orthorhombic strontium zinc oxide (SrZnO₂) (space group Cmcm) | rigid-ion Morse (force field) | average volume per atom 13.9 Å3/atom [expt.: SrZnO2 (Pnma): volume 13.90 Å³/atom (diffraction)]
rhombohedral AuVF₆ (space group R3̄) | TM | average volume per atom 13.0 Å3/atom
tetragonal Pb₂SSe (space group P4mm) | LDA | average volume per atom 26.2 Å3/atom
orthorhombic V₃Cr₃Ge₂ (space group Pmm2) | PBEsol | average volume per atom 12.3 Å3/atom